Computed values

At the DFT (PBEsol) level, MgCu2TiSe4 in I-4 shows an enthalpy of formation of -0.7 eV/atom. According to GW (G₀W₀@PBEsol), XeF4 in I4/m has a computed lowest direct band-gap energy E_dir of 7.505 eV. At the MACE-MPA-0 (machine-learned potential) level, Pb4HgS3Se2 in I4/mmm shows a frequency of the lowest Γ-point optical mode (negative values denote imaginary frequencies) of -61.64 cm⁻¹. In experiments on unstrained BeTe (zinc blende, F-43m), the band gap is 2.8 eV (300 K, indirect, optical reflection). At the DFT-LDA level, BeTe in F-43m (+1.2% uniaxial strain along [110]) shows a computed Eg of 1.7 eV. According to DFT (PBEsol), Ag3VF7 in Cm has a density of 5.452 g/cm^3, a mean nearest-neighbour distance of 1.969 Å, a lattice parameter along the a axis of 8.688 Å, a lattice parameter b of 7.103 Å, a unit cell dimension c of 5.953 Å and a ∠(a, c) of the conventional cell of 122.7 deg. At the HSE06 hybrid DFT level, AlBN2 in Pmm2 shows a computed lowest direct band-gap energy E_dir of 4.273 eV. According to DFT (PBEsol), YSc4N5 in I4/m has an enthalpy of formation of -2.0 eV/atom. At the r2SCAN meta-GGA level, TiW2Al5 in P4/mmm (+1% uniaxial strain parallel to [110]) shows a volume of 15 Å^3/atom. At the DFT (PBEsol) level, SrAu5Zn in I-4m2 shows a volume of 19 Å^3/atom. According to PET-MAD-S 1.6 (machine-learned potential), TaV2Mo3 in I4/mmm has a volume of 15 Å^3/atom. At the DFT (PBEsol) level, delafossite AgAlO2 in R-3m (-1.5% uniaxial strain along [11-20]) shows an electron band mass of 0.50 mₑ. According to rVV10, C2Cl3N in P21/c (pressure: 1.5 GPa) has a volume of 18 Å^3/atom. At the SevenNet-0 (machine-learned potential) level, CdZn3SnO6 in R3m shows a G_VRH of 31.65 GPa, a Young's modulus (Voigt–Reuss–Hill average) of 87.76 GPa, a C11 of 177.1 GPa, a C12 of 120.0 GPa, a C13 of 96.43 GPa and a C33 of 180.0 GPa. According to r2SCAN meta-GGA, MgCdHg2Se4 in I-42m has a volume of 29 Å^3/atom. Experimentally, Se (P21/c) at ambient pressure has a volume of 30.13 Å³/atom (diffraction). At the PET-MAD-S 1.6+D3(BJ) (machine-learned potential) level, Se in R-3m (pressure: 2 GPa) shows a volume of 24 Å^3/atom. At the PET-OMat-S (machine-learned potential) level, CaSn2Te3 in P-3m1 (-2% biaxial strain in the (0001) plane) shows a volume of 33 Å^3/atom.